r2SCAN with spin–orbit coupling predicts that GaCl₄ (gallium chloride) [No. 12] has a valence spin splitting of 0.00 meV, a valence spin splitting coefficient α of 0.00 eV Å, a conduction spin splitting of 0.00 meV and a conduction spin splitting coefficient α of 0.00 eV Å.
r2SCAN meta-GGA gives YZr2Ga9 [P4/mmm] a formation energy of -0.5 eV/atom.
HSE06 hybrid DFT predicts that Rb₂MgPd₂O₆ (rubidium magnesium palladium oxide) [No. 12] has a theoretical band gap of 3.2 eV.
HSE06 hybrid DFT predicts that Zr₄O₅N₂ [No. 108] has a theoretical band gap of 3.6 eV.
r2SCAN+rVV10 predicts that Ca2YHfSb4 [P2/m] has a states at the Fermi level per eV per atom of its element (Ca 3d) of 0.15, a states at the Fermi level per eV per atom of its element (Y 4d) of 0.18, a states at the Fermi level per eV per atom of its element (Hf 5d) of 0.18, a states at the Fermi level per eV per atom of its element (Sb 5s) of 0.004 and a states at the Fermi level per eV per atom of its element (Sb 5p) of 0.39.
r2SCAN meta-GGA predicts that BiHfNbO6 [P42nm] has an electrons per atom (filled shells, Nb 4d) of 2.5, a band centre from the valence band top (filled shells, Nb 4d) of -4.46 eV, an electrons per atom (filled shells, O 2p) of 4.9 and a band centre from the valence band top (filled shells, O 2p) of -3.15 eV.
HSE06 hybrid DFT gives Sr4BiPt4O11 [P-1] a theoretical least direct gap of 0.78 eV.
r2SCAN meta-GGA predicts that intermetallic Sr₃Mg₂In₉ [No. 71] has a field gradient Vzz (Mg) of 0.30 ×10²¹ V/m², a field gradient's asymmetry (Mg) of 0.47, a quadrupole coupling size (Mg) of 1.46 MHz and a highest NQR line (Mg) of 0.422 MHz.
r2SCAN+rVV10 predicts that Er₂SiAt₂ [No. 164] has an electron density of states mass of 1.2 m_e, an effective density of conduction states at 300 K of 3.2e+19 per cm³, a distance to the next conduction band of 2.67 eV, a hole mass of 0.69 m_e, a hole density of states mass of 1.4 m_e and an effective density of valence states at 300 K of 4.1e+19 per cm³.
r2SCAN meta-GGA gives HfTiC [Pmmn] a formation energy of -0.7 eV/atom.
r2SCAN meta-GGA predicts that Mg₃Pd₄Si (magnesium palladium silicide) [No. 139] has an electrons per atom (filled shells, Pd 4d) of 9.5, a band centre from the Fermi level (filled shells, Pd 4d) of -3.54 eV, an electrons per atom (filled shells, Si 3p) of 3.2 and a band centre from the Fermi level (filled shells, Si 3p) of -4.03 eV.
r2SCAN+rVV10 predicts that C6H8N2O4S [P21/m] has a mean Bader basin volume (C) of 7.8 Å³, a mean Bader basin volume (H) of 3.9 Å³, a mean Bader basin volume (O) of 17.1 Å³, a mean Bader basin volume (N) of 14.3 Å³ and a mean Bader basin volume (S) of 23.9 Å³.
HSE06 hybrid DFT gives AgSO4 [P-1] a sizes of the largest moments within atomic spheres (Ag) of 0.55 μB.
r2SCAN meta-GGA predicts that MgAg6In5 [C2/m] has a mean Bader charge (Mg) of 1.54 e, a mean Bader charge (Ag) of -0.33 e and a mean Bader charge (In) of 0.09 e.
r2SCAN+U gives pyrochlore V₂Yb₂O₇ a volume of 11 Å³/atom.
r2SCAN+U predicts that PaMo₄O₁₂ (protactinium molybdenum oxide) [No. 139] has a states at Fermi level with spin-orbit coupling of 0.21 per eV per atom.
r2SCAN meta-GGA predicts that intermetallic Tb₂Tl [No. 59] has a reflectance (450 nm) of 45 %, a reflectance (550 nm) of 48 %, a reflectance (633 nm) of 51 % and a reflectance (650 nm) of 52 %.
r2SCAN meta-GGA predicts that La3Zn2Sn [P-3m1] has an electrons per atom (filled shells, La 5d) of 2.5, a band centre from the Fermi level (filled shells, La 5d) of -1.66 eV, an electrons per atom (filled shells, La 4f) of 0.2, a band centre from the Fermi level (filled shells, La 4f) of -1.07 eV, an electrons per atom (filled shells, Zn 3d) of 9.9 and a band centre from the Fermi level (filled shells, Zn 3d) of -7.19 eV.
r2SCAN shifted to the HSE06 gap predicts that NaSrFeH6 [F-43m] has an onset of direct absorption at 10 per μm of 5.64 eV, a direct absorption at 589 nm of 0.00 per μm and an efficiency of an ideal solar cell 0.5 μm thick by direct absorption of 0.6 %.
r2SCAN+U gives MgCoFe₄O₈ (magnesium cobalt iron oxide) [No. 160] an effective density of valence states at 300 K of 1.3e+20 per cm³, a distance to the next valence band of its spin of 0.43 eV and a distance to the valence top of the other spin of 0.78 eV.
r2SCAN meta-GGA predicts that Ta₄GeB [No. 124] has an interband ε2 (3 eV) of 18 and an interband ε2 (5 eV) of 11.
In the lab, CuHAsO4·H2O (P-1) shows a formation enthalpy of -1112 kJ/mol for CuAsO5H3 (triclinic geminite, powder, 298.15 K, acid-solution calorimetry). r2SCAN+rVV10 predicts that geminite (CuHAsO₄·H₂O) has a formation energy of -1.1 eV/atom.
r2SCAN meta-GGA predicts that PdAlF6 [P-1] has a distance to the next valence band of its spin of 0.71 eV.
r2SCAN meta-GGA gives intermetallic Ba₂AgZn₆Ga [No. 12] an interband ε2 (0.5 eV) of 82, an interband ε2 (0.75 eV) of 59, an interband ε2 (1 eV) of 40, an interband ε2 (1.25 eV) of 30, an interband ε2 (1.5 eV) of 22 and an interband ε2 (2 eV) of 16.
r2SCAN meta-GGA predicts that intermetallic BaSrPtAg [No. 216] has an interband ε2 (0.5 eV) of 12, an interband ε2 (0.75 eV) of 4.5, an interband ε2 (1 eV) of 2.9, an interband ε2 (1.25 eV) of 3.0, an interband ε2 (1.5 eV) of 5.8 and an interband ε2 (2 eV) of 18.
r2SCAN meta-GGA gives Zr2CuAl3 [Cm] a nearest neighbours (Cu–Al) of 2.43 Å, a nearest neighbours (Al–Al) of 2.56 Å and a nearest neighbours (Zr–Al) of 2.90 Å.
r2SCAN meta-GGA gives intermetallic BaPdGa [No. 198] a reflectance (450 nm) of 43 %, a reflectance (550 nm) of 55 %, a reflectance (633 nm) of 52 % and a reflectance (650 nm) of 51 %.
r2SCAN meta-GGA predicts that Bi2InO4F [C2/m] has a distance to the next valence band of 0.35 eV.
r2SCAN meta-GGA gives Pr₂ZrSe₅ (praseodymium zirconium selenide) [No. 62] a distance to the next valence band of 0.24 eV.
r2SCAN meta-GGA predicts that Ti3Zn4Al2 [C2/m] has a field gradient Vzz (Al) of 2.19 ×10²¹ V/m², a field gradient's asymmetry (Al) of 0.06, a quadrupole coupling size (Al) of 7.78 MHz and a highest NQR line (Al) of 2.33 MHz.
r2SCAN+U predicts that Cr₃BO₆ [No. 62] has a bulk over shear modulus of 1.78, a longitudinal sound speed of 8.99 km/s, a transverse sound speed of 5.10 km/s, a mean sound speed of 5.67 km/s, a Debye temperature of 805 K and a minimum lattice thermal conductivity of 2.4 W/(m K).
r2SCAN+U gives Tl₄V₃F₁₀ (thallium vanadium fluoride) [No. 139] an electron density of states mass of 1.6 m_e, an effective density of conduction states at 300 K of 4.9e+19 per cm³, a distance to the next conduction band of its spin of 0.00 eV, a hole density of states mass of 43 m_e, an effective density of valence states at 300 K of 7.1e+21 per cm³ and a distance to the next valence band of its spin of 0.00 eV.